First-principles data

At the BLYP level, CdS in P6₃mc, no. 186 (on the lattice of CdSe) shows a theoretical electronic band gap of 0.6 eV. When unstrained CdS (P63mc) is measured, the band gap is 2.4 eV (295 K).
According to PBE+U, Na₄CoAl₂O₆ in Pnnm, no. 58 has a ΔE_f of -2.0 eV/atom.
At the r²SCAN level, ordered Ta₀.₅Nb₀.₅N in P6̄m2, no. 187 (+4.5% uniaxial strain along [11-20]) shows a DOS within ~0.2 eV of E_F of 0.055 states/eV per atom, a strain energy per atom of 35.03 meV atom⁻¹ and an applied uniaxial stress (σ > 0 for tension) of 22.29 GPa.
At the r²SCAN level, an ultrathin sheet of InGa₅Te₆ (-1.2% biaxial strain in its plane) shows an E_vac − E_CBM of 3.4 eV.
According to GGA-PBEsol, TiGe2 in I4/mmm has a ΔE_f of -0.4 eV/atom.
At the GGA-PBE level, CaGaAlTe₄ in I222, no. 23 shows a conduction-band effective mass of 0.23 m0.
According to GGA-PBEsol, ZnCd₂Hg₃S₃Te₃ in Cm, no. 8 (+1% biaxial strain in the (001) plane, other dimensions held) has a strain energy per atom of 2.030 meV atom⁻¹ and a mean in-plane stress σ_∥ (positive = tensile) of 1.102 GPa.
According to r²SCAN, rock-salt AlN has a theoretical E_g^dir of 6.614 eV. Experimentally, AlN (F-43m) has a smallest direct gap of 5.93 eV (film, spectroscopic ellipsometry).
At the SevenNet-l3i5 (machine-learned potential) level, SrSnTi2O6 in P4/mmm (remark: without LO-TO splitting) shows a highest phonon wavenumber at q = 0 (without LO–TO splitting) of 684 cm⁻¹.
According to GGA-PBE, PdFePtNi in Pmmm, no. 47 has a net spin moment of 1.2 Bohr magnetons per atom.
At the r²SCAN level, Rb2ZrWCl6 in P-3m1 (remark: doubtful: it includes the strain energy of another functional's geometry) shows a ΔE_f of -1.5 eV/atom.
According to LDA, γ-Ge₃N₄ has a theoretical E_g^dir of 2.078 eV.
According to CHGNet 0.3.0 (machine-learned potential), NbWIr₆ in P6̄m2, no. 187 (+2% uniaxial strain along [0001], other dimensions held) has a strain energy per atom of 6.791 meV atom⁻¹ and an applied uniaxial stress (σ > 0 for tension) of 7.067 GPa.
According to GGA-PBE, PbSrFeBiO₆ in F4̄3m, no. 216 (remark: not the ground state; doubtful) has a DOS within ~0.2 eV of E_F of 0.115 states/eV per atom and a DOS spin polarization near E_F of -78.51 %.
At the PET-OMat-S (machine-learned potential) level, RuCo₄Ni₂ in Cm, no. 8 (+1.6% biaxial strain in the (010) plane) shows a strain energy per atom of 6.554 meV atom⁻¹ and a mean in-plane stress σ_∥ (positive = tensile) of 5.719 GPa.
At the GGA-PBEsol level, CoSi₂ in P3̄m1, no. 164 (on the lattice of CoGe2) shows a net spin moment of 0.0 Bohr magnetons per atom.
According to rigid-ion Morse (force field), ordered Zr₀.₅Ti₀.₅O₂ in I4̄m2, no. 119 has a volume per atom of 13 Å³/atom.
According to LDA, Sn₂OF₂ in C2/m, no. 12 (+1.6% biaxial strain in the (100) plane, other dimensions held) has a theoretical E_g^dir of 2.648 eV.
According to HSE06@PBE, LiAuTe in Fddd (+3% uniaxial strain along [010]) has a theoretical electronic band gap of 1.7 eV.
At the SevenNet-0 (machine-learned potential) level, ordered Ga₀.₇₅Al₀.₂₅N in Cm, no. 8 shows a volume per atom of 11 Å³/atom.
According to vdW-DF, AgLuS2 in R-3m has a K_0 of 61 GPa.
At the GGA-PBEsol level, NbO in Pm-3m (-1% biaxial strain in the (001) plane) shows a mass per unit volume of 7.491 g/cc, a mean distance to the closest neighbouring atom of 2.075 Å, a shortest Nb–neighbor distance in the first coordination shell of 2.075 Å, a longest Nb–X distance (X = first-shell neighbor) of 2.103 Å and a lattice strain perpendicular to the (001) planes of 0.366 %. In the lab, unstrained NbO (Pm-3m) shows a density of 7.3 g/cm³ (X-ray).
At the GGA-PBEsol level, Tl₂MnGeTe₄ in I4̄2m, no. 121 shows a lattice parameter along the a axis of 8.285 Å, a unit cell dimension c of 6.776 Å, a mass per unit volume of 7.474 g/cc, a mean distance to the closest neighbouring atom of 2.829 Å, a shortest Mn–neighbor distance in the first coordination shell of 2.696 Å and a longest Mn–X distance (X = first-shell neighbor) of 2.696 Å. As measured, it has a = 8.399, c = 6.963 Å.
According to Stillinger-Weber (force field), cubic CdSe in F4̄3m, no. 216 has a K_0 of 54 GPa. Experiment gives CdSe (P63mc) a bulk modulus of 53 GPa.